First-principles data

Pb6SeTe5 (P-3m1), (10-10) surface, 7.8 Å film by HSE06@PBE => ionisation energy 5.1 eV
Hf3WO8 (Cmmm), (010) surface, 10.4 Å thick by DFT-PBE => average DOS within approximately ±0.2 eV of the Fermi level 0.468 states/eV per atom
Tl2ZnI2Cl2 (P2_1) by PW91 (remark: doubtful: it includes the strain energy of another functional's geometry) => E_form -1.0 eV atom⁻¹
HfTiGe2Si2 (F222) by PET-OMat-S (machine-learned potential) => atomic volume 16 A^3/atom
VF4 (P2_1/c), 2D sheet, N = 2 layers by r²SCAN+D3(BJ) => ionisation energy 8.3 eV
YRe2GeC (Cmcm) by PET-MAD-S 1.6 (machine-learned potential) => ΘD (elastic) 325.0 K
CdZnSnO4 (Pmma), point defect Ga_Sn, substituted fraction x = 1/4 by DFT-PBE => cell parameter a 6.207 Å, b-axis lattice constant 3.279 Å, c lattice constant 9.058 Å, average bond length at the dopant site (6 nearest neighbors) 2.082 Å, atomic volume change ΔΩ/Ω0 -1.945 %
W3MoS8 (Pmm2), point defect Fe_W (site 2 of 3), substituted fraction x = 1/6 by DFT-PBEsol => calculated energy gap between occupied and unoccupied states 0.056 eV
HfSnS2Se2 (P2/m) by PBE+D3(BJ) => bulk modulus B 35 GPa
3C-SiC (F-43m), Sb substituting for Si, 1 in 27 by TPSS => calculated maximum gap around the Fermi energy 1.295 eV, calculated energy gap between occupied and unoccupied states 0.000 eV; vs lab value: undoped SiC (3C, F-43m): band gap = 2.4 eV (300 K)
BaZnOS (Cmcm), (100) surface, 9.8 Å thick by HSEsol => calculated band gap Eg 3.2 eV; vs lab value: bulk BaZnOS (Cmcm): optical gap = 3.9 eV (give or take 0.3, at an unstated temperature, by diffuse-reflectance spectroscopy)
alpha-quartz SiO2 (P3_121), neutral point defect Li_i, supercell of 27 atoms, under silicon-rich conditions by MACE-MPA-0 (machine-learned potential) => energy of formation -0.7 eV
Re3Se4Cl (P-1), 2D sheet, N = 2 layers by DFT (LDA) (remark: doubtful: it includes the strain energy of another functional's geometry) => cleavage energy Ecl 0.3 J/m2
Fe3CoIr3In (Pmmm) by DFT-PBEsol => average distance from Co to its 8 nearest neighbors 2.579 Å
Sn3SSeTe (P3m1), (11-20) surface, 8.5 Å film by DFT-r2SCAN => calculated minimum direct energy gap 1.233 eV
rock-salt NbC (Fm-3m), (001) surface, 11.1 Å thick by DFT-PBEsol => surface energy per unit area 1.7 J/m2; vs lab value: NbC (Fm-3m): mean surface energy = 2.35 J/m²
Cd2SSe (P3m1), As substituting for Se, under -2.4% of biaxial strain in the (0001) plane, 25% As by DFT-PBE => cell parameter a 4.188 Å, c lattice constant 7.197 Å, average bond length at the dopant site (4 nearest neighbors) 2.615 Å, atomic volume change ΔΩ/Ω0 0.654 %
Pb2CdS2Se (P3m1), neutral point defect S_Se, 24-atom supercell by HSE06@PBE => calculated maximum gap around the Fermi energy 1.113 eV, calculated energy gap between occupied and unoccupied states 1.113 eV
CoPdSi2 (P2_1), (100) surface, 9.3 Å thick by DFT-r2SCAN => E_vac − EF 4.6 eV
GeSi2N4 (Pm) by DFT-PBEsol => cell parameter a 7.741 Å, b-axis lattice constant 2.967 Å, c lattice constant 7.770 Å
Ti2CN (Pmmn), (010) surface, 4.2 Å thick by DFT-PBE => E_vac − EF 3.1 eV
PbGeS3, 2D sheet by revPBE+D3(BJ) => electron affinity 3.5 eV
Sc3AlN4 (I4/mmm), O substituting for N (next to 1 Al and 5 Sc), 1 in 16 by DFT-PBE (remark: doubtful) => substitution energy -2.9 eV
MgS2 (R-3m), (11-20) surface, 7.9 Å thick by rVV10 => calculated band gap Eg 1.2 eV
fluorite-type MgF2 by DFT-PBEsol => cell parameter a 4.924 Å, mass per unit volume 3.466 g/cm3, average nearest-neighbour interatomic distance 2.132 Å, average distance from Mg to its 8 nearest neighbors 2.132 Å; vs lab value: MgF2 (tetragonal, P42/mnm): density = 3.13 g/cm³
ZrAlB4 (Pmmm), point defect Cd_Al, biaxial ε∥ = +1% in (001) ∥ {10-10}_hex of the parent lattice, 12.5% Cd-doped by DFT-PBE => average DOS within approximately ±0.4 eV of the Fermi level 0.166 states/eV per atom
Ga5AlP6 (P3m1), point defect Zn_Al, substituted fraction x = 1/4 by DFT-PBE => cell parameter a 3.880 Å, c lattice constant 19.18 Å, average bond length at the dopant site (4 nearest neighbors) 2.372 Å, atomic volume change ΔΩ/Ω0 -0.179 %
HfNb3Al2C2 (P3m1), point defect Ta_Nb (site 2 of 3), substituted fraction x = 1/12 by AM05 (remark: doubtful: it includes the strain energy of another functional's geometry) => substitution energy 0.0 eV
Li6SbAs (R-3m), (10-10) surface, 3.9 Å thick by DFT-PBEsol => ionisation energy 2.4 eV
In2AlP3 (Imm2), (010) surface, 18.2 Å thick by DFT-PBEsol => average nearest-neighbour interatomic distance 2.422 Å, slab thickness d between the centres of the outermost atoms 16.46 Å, minimum interatomic distance 2.357 Å
InGa2SbAs2 (P3m1), (11-20) surface, 6.4 Å thick by DFT (LDA) => ionisation energy 5.0 eV
Ga2LaYO6 (R32) by DFT-PBEsol => atomic volume 11 A^3/atom